ordered Ge0.5Si0.5O2 (C2, monoclinic) was studied in PBE, where its cell volume per atom equals 16.3 A^3/atom.
A sheet of WTeSe (on the lattice of WTeS) was studied in HSE06, where its calculated min. direct gap equals 1.809 eV.
Within PBE, Cu2SiO4 (I4_1/amd, tetragonal) is found to have a magnetic moment of 0.27 μB/atom.
Within PBE, Li2TaNbO6 (R3, rhombohedral) (-0.75% biaxial strain in the (0001) plane) is found to have an εzz (z normal to the (0001) plane) of 0.443 %.
CrSb2 (chromium diantimonide) (Pnnm, orthorhombic) was studied in LDA, where its average DOS within approximately ±0.2 eV of the Fermi level equals 0.588 states/eV per atom, its degree of spin polarisation around EF equals -92.65 % and its highest spin moment of any atom equals 1.960 μB. As measured, it has an ordered moment of 1.9 μB (orthorhombic marcasite, for Cr, neutron diffraction).
Fe2Co3Ni3 (P-4m2, tetragonal) (-3% biaxial strain in the (001) plane, other dimensions held) was studied in PBE, where its magnetic moment equals 1.48 μB/atom.
Within PET-MAD-S 1.6 (machine-learned potential), PbSe (lead(II) selenide) (Cmcm, orthorhombic) (remark: doubtful: it includes the strain energy of another functional's geometry) is found to have an E_f of -0.65 eV/atom. When PbSe (Fm-3m) is measured, the formation enthalpy is -24.6 kcal/mol (298 K).
Within MACE-MPA-0 (machine-learned potential), Ta2NbCrV2C4 (Pm, monoclinic) is found to have a Voigt–Reuss–Hill shear modulus of 120.3 GPa, an isotropic Young's modulus in the Voigt–Reuss–Hill (VRH) scheme of 314.5 GPa, a Poisson's ratio (Voigt–Reuss–Hill average) of 0.307, a polycrystalline P-wave velocity of 6.704 km/s, a vt (polycrystal) of 3.539 km/s and a Debye temperature ΘD from the average sound velocity of 524.1 K.
Within LDA, TlGa2Sb3 (I-4m2) is found to have a cell volume per atom of 30.3 A^3/atom.
Li2NbBiO6 (R-3, rhombohedral) (+2.25% biaxial strain in the (0001) plane, other dimensions held) was studied in SevenNet-0 (machine-learned potential), where its E(ε) − E(0) equals 8.005 meV per atom and its mean in-plane stress σ∥ (positive = tensile) equals 4.668 GPa.
Within Stillinger-Weber (force field), Hg2Zn5S6Te (R3m) (-1% biaxial strain in the (0001) plane) is found to have an E(ε) − E(0) of 2.468 meV per atom and a mean in-plane stress σ∥ (positive = tensile) of -1.762 GPa.
rock salt hafnium mononitride was studied in PBE, where its cell volume per atom equals 11.6 A^3/atom. Measurements on it find a volume of 11.53 Å³/atom (diffraction).
In2S2Te (I41md) was studied in PBEsol (remark: doubtful), where its hole effective mass (harmonic mean over directions) equals 2.163 m₀.
Within PBE, Sr2CaO3 (P-3m1, trigonal) (+2.4% biaxial strain in the (0001) plane, other dimensions held) (remark: without LO-TO splitting) is found to have a highest Γ-point phonon frequency of 428 cm⁻¹.
Within SevenNet-0 (machine-learned potential), a sheet of SnSSe is found to have an average in-plane Young's modulus Y2D of 39.25 N/m.
Within WC, InGaAl4P6 (C222) (-1.5% uniaxial strain along [010]) is found to have a hole effective mass (harmonic mean over directions) of 0.301 m₀.
Within PBEsol, yavapaiite-type BaMoP2O8 (-1% biaxial strain in the (001) plane) is found to have a cell volume per atom of 14.1 A^3/atom. In the lab, unstrained BaMoP2O8 (C2/m) shows a volume of 14.06 Å³/atom (diffraction).
Within PBEsol, LaYAl2O6 (I-42m) (+1% biaxial strain in the (100) plane) is found to have a me* of 0.64 m₀.
ordered AlAs0.5Sb0.5 (P-4m2, tetragonal) was studied in WC, where its calculated bandgap energy equals 1.03 eV.
WMo3S3Te5 (Pm, monoclinic) (-1.6% biaxial strain in the (001) plane) was studied in r2SCAN, where its calculated min. direct gap equals 1.034 eV.
Within rSCAN, CdGe2Te3 (P-3m1, trigonal) (remark: doubtful) is found to have an average DOS within approximately ±0.2 eV of the Fermi level of 0.065 states/eV per atom.
InGaO3 (R3c, rhombohedral) (-3% biaxial strain in the (11-20) plane) was studied in PW91 (remark: doubtful), where its hole effective mass (harmonic mean over directions) equals 1.601 m₀.
VW2MoSi8 (P4/mmm, tetragonal) was studied in PET-OMat-S (machine-learned potential), where its compression modulus equals 199 GPa.
Within PW91, ordered Si0.5Sn0.5 (Pmma, orthorhombic) is found to have a cell volume per atom of 27.6 A^3/atom.
Within PBE, omega-niobium metal (P6/mmm, hexagonal) is found to have an average DOS within approximately ±0.2 eV of the Fermi level of 1.002 states/eV per atom, a mean Fermi velocity ⟨vF⟩ of 4.496 10⁵ m/s, a stiffness matrix element C11 of 252.4 GPa, a stiffness matrix element C12 of 131.8 GPa, a stiffness matrix element C13 of 91.13 GPa and a stiffness matrix element C33 of 356.1 GPa.
FeCr2O4 (Fd-3m) (-1% uniaxial strain along [110]) was studied in PBEsol, where its magnetic moment equals 0.28 μB/atom. In experiments on unstrained FeCr2O4 (spinel, Fd-3m), the saturation moment per atom is 0.12 μB.
Cu2InScO4 (P-3m1) was studied in PBEsol (remark: doubtful), where its hole effective mass (harmonic mean over directions) equals 1.863 m₀.
NaLiTaNbO6 (R3, rhombohedral) was studied in PW91, where its hole effective mass (harmonic mean over directions) equals 2.442 m₀.
Within AM05, C15 ThRu2 (+1% biaxial strain in the (001) plane) (remark: doubtful: the average over energy may be far from the value at the Fermi level itself, and can even change the other way) is found to have an average DOS within approximately ±0.2 eV of the Fermi level of 1.220 states/eV per atom.
Sr2PbSn3O9 (P4/mmm, tetragonal) (at 4 GPa) was studied in PBE, where its cell parameter a equals 4.081 Å, its lattice constant c equals 12.24 Å, its theoretical density equals 7.188 g/cm3, its mean nearest-neighbour (NN) spacing equals 2.206 Å and its mean distance between the tin site and the 6 closest atoms equals 2.041 Å.
Ba3Ti2SnO9 (Cmmm, orthorhombic) (+2.4% uniaxial strain along [100]) was studied in SevenNet-0 (machine-learned potential), where its cell volume per atom equals 13.8 A^3/atom.
ordered In0.6Ga0.4P (R3m, rhombohedral) (-4.5% biaxial strain in the (0001) plane) was studied in SevenNet-0 (machine-learned potential), where its cell volume per atom equals 22.8 A^3/atom.